C3H9Cl2N5 (P-1): theory against experiment

### Volume
| source | value | notes |
|---|---|---|
| r2SCAN+rVV10 | 10.33 Å³/atom | calculated |
| expt. | 10.61 Å³/atom | 293 K, diffraction |